DFT results

With G₀W₀@r²SCAN, we obtain for orthorhombic LaTe6Th (space group No. 38) a G0W0 quasiparticle lifetime of electrons 2 eV above the Fermi level of 29.7 fs, a G0W0 electron inelastic mean free path at 2 eV of 2.3 nm, a G0W0 electron inelastic mean free path at 5 eV of 0.7 nm, a hot-hole lifetime at 2 eV (G0W0) of 19.8 fs and a hole IMFP at 2 eV (G0W0) of 5.8 nm. Calculations on Cu2ScO4 (space group C2/c) with Boltzmann equation in r²SCAN+U (remark: without scattering by spins) yield a r2SCAN+U anisotropy ratio (max/min) of the lattice thermal conductivity at 300 K of 1.39, a r2SCAN+U phonon thermal conductivity at 300 K in the direction of poorest heat conduction of 11.42 W m-1 K-1 and a κl,avg (300 K, phonon BTE, r2SCAN+U) of 13.24 W m-1 K-1. Calculations on monoclinic As3In5Se3 (space group No. 8) with r²SCAN+rVV10 yield a crystallographic density Dx of 5.46 g cm⁻³, an energy above the convex hull of competing phases of 6 meV atom⁻¹ and a cohesive energy (E_coh) of 3.27 eV atom⁻¹. Calculations on orthorhombic CuPdS3Sb (space group No. 19) with hybrid DFT (HSE06) yield a calculated minimum direct band gap of 1.27 eV. Calculations on the (10-1) surface of Co19Si8B4 (space group C2) with DFT (r2SCAN) yield a surface energy σ of 2.31 J/m^2. With r²SCAN+rVV10, we obtain for Ca4Bi2O9 (space group P-3c1) a ΔHf of -2.31 eV atom⁻¹. With r²SCAN+U, we obtain for CoGa2O4 (space group Fd-3m) (temperature: 300) (remark: without scattering by spins) a lattice thermal conductivity along the most conductive direction at 300 K (BTE, r2SCAN+U) of 24.18 W m-1 K-1, an orientation-averaged κph at 300 K with all elements monoisotopic (Boltzmann transport, r2SCAN with a Hubbard U correction) of 24.32 W m-1 K-1, a r2SCAN+U phonon thermal conductivity in the a direction at 300 K from Boltzmann transport theory of 24.18 W m-1 K-1, a lattice contribution to the thermal conductivity along b at 300 K (Peierls–Boltzmann equation, r2SCAN with a Hubbard U correction) of 24.18 W m-1 K-1 and a r²SCAN+U Boltzmann transport lattice thermal conductivity κ_lat along [001] at 300 K of 24.18 W m-1 K-1. When CoGa2O4 (Fd-3m) is measured, the thermal conductivity is 13.4 W/(m K) (spinel, single crystal, 298 K). With DD-r²SCANH with spin-orbit coupling, we obtain for orthorhombic Ga2SrTe4 (space group No. 66) a calculated band gap Eg of 1.19 eV. In the lab, Ga2SrTe4 (I4/mcm) shows a band gap of 0.93 eV (powder, 295 K, diffuse reflectance).